Computed values

formula  space group  system  measured  functional  remark  result
TiSiC2  R3m, no. 160  uniaxially strained by +1% along [0001]  -  PBEsol on HSE06 bands + SOC  doubtful  electron mobility at 300 K (mean over directions) 76.53 cm²/(V s); electron mobility at 300 K (along the stress) 61.20 cm²/(V s); electron mobility at 300 K (across the stress, on average) 84.20 cm²/(V s)
Ba2AuN  R-3m  -  -  PET-OMat-S (machine-learned potential)  -  volume 29.6 Å³ per atom
SrVF6  R-3m, no. 166  at the lattice parameters of BaVF6  -  WC  -  largest spin moment on one atom 0.942 μB
AuGaSe2  I-42d, no. 122  at the lattice parameters of AgGaSe2  -  LDA  -  calculated band gap 0.00 eV
RhCu  P4/nmm, no. 129  -  -  PBEsol  -  calculated band gap 0.00 eV
CaZn2SnSi  I-4m2, no. 119  -  -  LDA  without LO-TO splitting  highest zone-center phonon frequency 267 cm⁻¹
Hf4InAl  P-6m2, no. 187  at the lattice parameters of Sc4InAl  -  HSE06  -  density of states within about 0.2 eV of the Fermi level 0.710 states/eV per atom
zircon-type lutetium vanadate  I41/amd, no. 141  +2.4% (001) biaxial strain  unstrained LuVO4 (I41/amd): band gap 3.87 eV (luminescence excitation spectra)  HSE06  -  calculated band gap 4.62 eV
Mg3Ir2RhSi3  P-62m, no. 189  -  -  r2SCAN+SOC  -  calculated band gap 0.00 eV
Zr2SiP3  P-4m2, no. 115  -  -  PBEsol  -  volume 16.3 Å³ per atom
Pd3Zn2Al  Cmmm  -  -  PBEsol  without LO-TO splitting  highest zone-center phonon frequency 296 cm⁻¹
RbInF2Cl2  P4/mmm, no. 123  -  -  HSE06  -  onset of strong absorption (10 per μm) 6.325 eV; reflectance at 589 nm 4.838 %; refractive index at 589 nm 1.564; extinction coefficient at 589 nm 0.000; refractive index at 193 nm 1.787; extinction coefficient at 193 nm 0.164
RbTlGeCl5Br  Imm2, no. 44  -  -  DD-RSH-CAM  -  calculated band gap 4.11 eV
ScHfTi2O4  P2/m, no. 10  -  -  SevenNet-l3i5 (machine-learned potential)  -  lowest optical phonon at the zone centre (negative if imaginary) -62.84 cm⁻¹
Mg2PbSiSb4  I-4, no. 82  +1.6% (001) biaxial strain  -  r2SCAN  -  volume 33.6 Å³ per atom
sulfuric anhydride (SO3)  P21/c, no. 14  +2% (010) biaxial strain  unstrained SO3 (P21/c): volume 13.78 Å³/atom (diffraction)  PET-OMAD-S+D3(BJ) (machine-learned potential)  -  volume 13.8 Å³ per atom